First-principles data

Ca3AlN3 (space group P4/mmm, No. 123) by r²SCAN -> lattice parameter a 3.547 Å, unit-cell parameter c 9.019 Å, crystallographic density D_x 2.770 g/cm³, mean NN distance 2.092 Å, shortest N–neighbor distance in the first coordination shell 1.747 Å, first-shell N bond distance (max.) 2.508 Å [experiment: Ca3AlN3 (monoclinic, P21/c): density = 2.993 g/cm³ (single crystal, calculated from X-ray cell)]
Rb2KTlI4 (space group P2/m, No. 10), uniaxial strain ε = +2.4% along [100] by r²SCAN -> lattice parameter a 9.075 Å, unit-cell parameter b 5.087 Å, unit-cell parameter c 8.762 Å, crystallographic density D_x 4.013 g/cm³, mean NN distance 3.594 Å, shortest Tl–neighbor distance in the first coordination shell 3.565 Å
BaMnGe (space group P4/nmm, No. 129), at a pressure of 2 GPa by GGA-PBEsol -> lattice parameter a 3.947 Å, unit-cell parameter c 9.671 Å, crystallographic density D_x 5.840 g/cm³, mean NN distance 2.684 Å, shortest Ba–neighbor distance in the first coordination shell 3.236 Å, first-shell Ba bond distance (max.) 3.236 Å [experiment: BaMnGe (P4/nmm) at ambient pressure: a = 4.521, c = 7.906 Å (diffraction)]
RhPSe (space group P213, No. 198), at a pressure of 10 GPa by HSE06 -> lattice parameter a 5.687 Å, crystallographic density D_x 7.686 g/cm³, mean NN distance 2.283 Å, average P-site bond length (4 nearest neighbors) 2.305 Å [experiment: RhPSe (pyrite type, P213) at ambient pressure: a = 5.795 Å (298 K, ordered), density = 7.26 g/cm³ (298 K, ordered, X-ray density)]
SrAg2AlGe (space group C2) by r²SCAN -> lattice parameter a 6.118 Å, unit-cell parameter b 11.60 Å, unit-cell parameter c 4.219 Å, crystallographic density D_x 6.167 g/cm³, mean NN distance 2.760 Å, Al–neighbour distance averaged over the 8 closest atoms 2.875 Å
CdHgS2 (space group I-42d) by HSE06 -> lattice parameter a 5.900 Å, unit-cell parameter c 11.82 Å, crystallographic density D_x 6.086 g/cm³, mean NN distance 2.553 Å, shortest S–neighbor distance in the first coordination shell 2.549 Å, first-shell S bond distance (max.) 2.565 Å
Au3Ag (space group Pmm2, No. 25), at a pressure of 1.5 GPa by r²SCAN -> lattice parameter a 2.905 Å, unit-cell parameter b 4.788 Å, unit-cell parameter c 4.979 Å, crystallographic density D_x 16.75 g/cm³, mean NN distance 2.879 Å, shortest Au–neighbor distance in the first coordination shell 2.877 Å
PdZn3 (space group P63/mmc, No. 194) by r²SCAN -> lattice parameter a 5.408 Å, unit-cell parameter c 4.379 Å, crystallographic density D_x 9.058 g/cm³, mean NN distance 2.686 Å
ordered La2Se1.5S1.5 (space group Pmc21, No. 26) by HSE06 -> lattice parameter a 4.209 Å, unit-cell parameter b 16.36 Å, unit-cell parameter c 7.735 Å, crystallographic density D_x 5.541 g/cm³, mean NN distance 2.941 Å
NaLiTe (space group P-62m) by GGA-PBEsol -> lattice parameter a 7.411 Å, unit-cell parameter c 4.542 Å, crystallographic density D_x 3.633 g/cm³, mean NN distance 2.948 Å
Ag2AuGaF6 (space group C2/m) by r²SCAN -> lattice parameter a 6.994 Å, unit-cell parameter b 8.448 Å, unit-cell parameter c 5.068 Å, crystallographic density D_x 7.082 g/cm³, cell angle beta (conventional cell) 110.9 deg
Al3P2As (space group I-4m2, No. 119) by r²SCAN -> lattice parameter a 3.919 Å, unit-cell parameter c 16.60 Å, crystallographic density D_x 2.837 g/cm³, mean NN distance 2.390 Å